Calculated properties

Calculations on BeO (space group P4₂/mnm) with HSE06 with spin-orbit coupling where it matters, averaged at 300 K, over all directions yield a mean hole mass in HSE06 of 1.53 mₑ.
Calculations on L12 Fe₃Ga with DFT-r2SCAN yield a mean energy of a set of vacancies of 1.81 eV.
With r2SCAN+U, we obtain for ZnCoFe₄O₈ (space group F-43m) a bulk modulus of 184 GPa.
With DFT-r2SCAN, we obtain for LaCoN₃ (space group C2/m) a shear modulus of 22 GPa and a Young's modulus of 61 GPa.
With DFT-r2SCAN, we obtain for Li₂Ca₆Tl (space group P-62m) (remark: the magnetic order is undecided) a largest atomic moment of 0.06 μB, a magnetisation of 0.03 T and a size of the spin polarisation at Fermi level of 32 %.
With DFT-r2SCAN, we obtain for the (100) surface of PdSi64 (space group P-43m) (remark: may be polar) a surface energy of 1.53 J/m².
With r2SCAN+rVV10, we obtain for Mn₄FeGa (space group C2/m) a density of 7.29 g/cm³, an energy above competing phases of 5 meV/atom, a cohesive energy of 3.76 eV/atom and a states at Fermi level of 0.38 per eV per atom.
Calculations on chalcopyrite AgInTe₂ (nonmagnetic calculation) with r2SCAN+rVV10 yield a formation energy of -0.33 eV per atom. Measurements on AgInTe2 (I-42d) find a formation enthalpy of -123 kJ/mol.
Calculations on CoPd₂Te₂ (space group Ibam) with r2SCAN+rVV10 yield a calculated band gap of 0.00 eV.
With DFT-r2SCAN, we obtain for Pr₅Si₄ (space group P4₁2₁2) a formation energy of -0.75 eV per atom.
With DFT-HSE06, we obtain for Bi₂Ga₄O₉ (space group Pbam) a calculated least direct gap of 4.22 eV and a calculated band gap with spin-orbit coupling of 4.04 eV. In experiments on it, the band gap is 2.75 eV (powder).
With DFT-r2SCAN, we obtain for Hf₃Si(1 0 0) surface (space group P4₂/n) a surface energy of 2.13 J/m².
Calculations on Hf₂Ga (space group I4/mcm) with DFT-r2SCAN yield a density of 12.06 g/cm³, an energy above competing phases of -10 meV/atom, a cohesive energy of 5.65 eV/atom and a states at Fermi level of 0.83 per eV per atom.
With DFT-r2SCAN, we obtain for Eu3Ag2 (space group P4/mbm) a density of 7.26 g/cm³, an energy above competing phases of 2 meV/atom, a cohesive energy of 2.71 eV/atom and a states at Fermi level of 0.84 per eV per atom.
Calculations on KEr₂CuSe₄(1 3 0) surface (space group Cmcm) with DFT-r2SCAN (remark: 4f levels left out) yield an ionization potential of 4.53 eV.
With PET-MAD, by classical dynamics, we obtain for Cu₁₅Te₈ (space group P3m1) (temperature: 800) a mean linear thermal expansion from 300 K to 800 K in dynamics under a universal potential of 43.9 10⁻⁶/K.
With DFT-r2SCAN, we obtain for Hg2CdTe2Se (space group Cmc21) a density of 7.05 g/cm³, an energy above competing phases of 37 meV/atom and a cohesive energy of 1.86 eV/atom.
With r2SCAN+rVV10, we obtain for Li₂In₂GeSe₆ (space group Cc) a shear modulus of 16 GPa and a Young's modulus of 40 GPa.
With r2SCAN+rVV10, we obtain for Ba₂CuO₂Br (space group R-3m) a net magnetic moment of 0.00 μB per atom.
With DFT-r2SCAN, we obtain for Zr₁₁Os₄(1 1 1) surface (space group Fm-3m) a surface energy of 1.85 J/m².
With DFT-r2SCAN, we obtain for Mn₃Fe₂Si₃(0001) surface (space group P6₃/mcm) a surface energy of 1.90 J/m².
Calculations on double perovskite Ba₂YBiO₆(3 1 1) surface with r2SCAN+rVV10 yield a surface energy of 1.33 J/m².
Calculations on the Tl_Mg defect in ordered Mg₀.₇₅Cd₀.₂₅Se (space group P-43m) with the study of a defect (r2SCAN+rVV10, against HSE06's band edges) yield a defect's formation energy in mid-gap, under the growth that favours it of 0.42 eV.
Calculations on zincblende ZnS (space group F-43m) with derived from r2SCAN, and from the RPA on the lowest face (on RPBE's orbitals, with r2SCAN's relaxation) yield a Griffith toughness by the RPA of 0.337 MPa √m.